Relaxed structures from a DFT study of Ta on Y's site in Y2O3 (Ia-3)

They can include metastable forms and reference structures, such as a clean host or a free molecule. Learned potentials proposed many of the starting structures, and made any amorphous part.

A periodic cell (O48TaY31, charge -2), relaxed in r2SCAN with forces of up to 0.36 eV/Å left:
80
Lattice="0 0 -10.6087 0 10.6087 0 10.6087 0 0" pbc="T T T"
Y 7.963 7.641 -10.588
Y 2.695 8.328 -10.579
Y 5.374 10.566 -10.59
Y 0.152 0.143 -10.507
Y 2.502 2.916 -10.425
O 3.907 1.345 -9.733
O 6.771 3.932 -9.576
O 1.501 6.731 -9.565
O 9.171 9.262 -9.553
O 9.488 1.533 -9.234
O 0.881 3.974 -9.22
O 3.904 4.344 -9.2
O 6.314 6.834 -9.247
O 4.193 9.282 -9.151
O 6.688 1.054 -9.108
O 9.214 6.393 -9.101
O 1.48 9.608 -9.024
Ta 2.695 0.519 -8.282
Y 5.212 2.654 -8.322
Y 0.034 7.979 -8.294
Y 8.317 0.013 -7.963
Y 7.594 5.302 -7.974
Y 2.287 5.241 -7.933
Y 0.177 2.55 -7.71
Y 5.229 8.002 -7.587
O 4.249 1.217 -6.856
O 1.458 0.771 -6.785
O 9.191 4.269 -6.819
O 3.904 6.277 -6.798
O 6.724 9.538 -6.83
O 6.296 3.759 -6.698
O 1.025 6.772 -6.681
O 9.575 9.097 -6.672
O 9.196 1.36 -6.354
O 6.781 6.665 -6.352
O 1.412 3.898 -6.254
O 3.994 9.005 -6.054
Y 2.71 2.267 -5.435
Y 7.983 2.975 -5.352
Y 5.309 10.548 -5.351
Y 5.298 5.28 -5.312
Y 10.567 5.285 -5.328
Y 2.651 7.546 -5.272
Y 7.958 8.278 -5.314
Y 0.006 10.56 -5.273
O 6.84 1.359 -4.276
O 3.813 3.87 -4.31
O 9.107 6.688 -4.246
O 1.493 9.188 -4.225
O 1.073 1.496 -4.006
O 3.954 1.03 -3.876
O 9.54 3.802 -3.942
O 4.266 6.709 -3.889
O 6.402 9.09 -3.916
O 6.687 4.242 -3.829
O 1.352 6.302 -3.765
O 9.253 9.546 -3.798
Y 5.306 2.625 -3.009
Y 0.021 7.955 -2.958
Y 2.348 0 -2.687
Y 7.651 0.005 -2.652
Y 8.285 5.306 -2.664
Y 2.999 5.235 -2.625
Y 0.017 2.659 -2.352
Y 5.314 7.938 -2.335
O 9.263 1.082 -1.498
O 1.357 4.259 -1.454
O 6.689 6.357 -1.508
O 3.971 9.558 -1.503
O 6.371 1.472 -1.393
O 4.282 3.791 -1.411
O 9.532 6.838 -1.38
O 1.092 9.133 -1.331
O 1.523 1.407 -1.198
O 9.107 3.956 -1.061
O 6.836 9.219 -1.06
O 3.801 6.692 -1.047
Y 7.952 2.327 -0.01
Y 5.284 5.287 -0.034
Y 10.599 5.368 -0.025
